| Compound | Symmetry | System | Functional | Remark | Result | measured |
|---|---|---|---|---|---|---|
| MoZrS4 | Pmma | substitutional bromine on the sulfur site (next to 2 Mo and 1 Zr), 12.5% Br substitution | PBE+D3(BJ) | - | unit cell dimension a 12.08 Å; unit-cell edge length b 3.338 Å; unit cell dimension c 5.860 Å; ⟨dNN⟩ (dopant site, 3-fold coordination) 2.662 Å; ΔV_atom/V_atom 3.308 % | - |
| AlCd(10-10) slab | R-3m | 6.0 Å thick | PBEsol | - | theoretical bandgap 0.00 eV | - |
| BaCsI3(010) slab | Pnma | 5.2 Å thick | PBEsol | - | surface energy per unit area 0.14 J/m2 | - |
| ordered Sc0.5In0.5N | R-3m | neutral vacant scandium site, 28-atom supercell, referenced to the pure elements | PBEsol | - | formation enthalpy 9.02 eV | - |
| GaInPAs | Cm | - | HSE06@PBE | - | theoretical lowest direct band-gap energy E_dir 0.845 eV | - |
| CuSi2P3 | P3m1 | - | LDA | - | N(E) within ~0.2 eV of EF 0.343 states/eV per atom | - |
| φ-In2Ag(101) slab | - | 6.7 Å thick | PW91 | doubtful: it includes the strain energy of another functional's geometry | surface energy per unit area 0.46 J/m2 | - |
| Zr3CN | - | (0001)-oriented slab, approximately 10 Å thick | PBE | - | N(E) within ~0.2 eV of EF 0.729 states/eV per atom | - |
| LiGaS2 | I-42d | - | WC | - | theoretical bandgap 2.67 eV | LiGaS2 (Pna21): band gap = 3.93 eV (300 K, optical absorption) |
| Ga2In2AlSb5 | P1 | - | PBEsol | - | average distance between Al and its 4 nearest neighbours 2.674 Å | - |
| B3 zinc oxide(110) slab | - | 9.7 Å thick | PBEsol | - | average nearest-neighbor distance ⟨dNN⟩ 1.921 Å; height difference between the highest and lowest nuclei in the film 8.084 Å; min. internuclear distance 1.852 Å | - |
| GaAlLu2O6 | R3 | - | MACE-MPA-0 (machine-learned potential) | - | shear modulus (VRH average) 76.76 GPa; aggregate Young's modulus Y (VRH) 196.7 GPa; Γ-point frequency of the computational cell's topmost phonon branch 657.0 cm^-1; LuAlO3–LuGaO3 mixing energy (R3c endmembers as reference) 7.687 meV atom⁻¹ | - |
| Cu2AgPd | P4/mmm | neutral copper-on-silver antisite defect, 32-atom supercell, referenced to the pure elements | PBE | doubtful: it includes the strain energy of another functional's geometry | formation enthalpy -0.44 eV | - |
| ordered W0.5Mo0.5 | Pmmm | substitutional zirconium on the tungsten site (next to 4 Mo and 4 W), 12.5% Zr substitution | PBEsol | - | N(E) within ~0.4 eV of EF 0.507 states/eV per atom | - |
| perovskite potassium magnesium fluoride | Pm-3m | neutral interstitial lithium atom, 40 atoms per supercell | AM05 | doubtful | net spin magnetic moment per cell 0.244 μB; largest local magnetic moment (spin contribution) 0.008 μB | - |
| rhombohedral germanium selenide | - | ultrathin sheet, 1L nanosheet | LDA | - | energy of cleavage 0.58 J/m2 | - |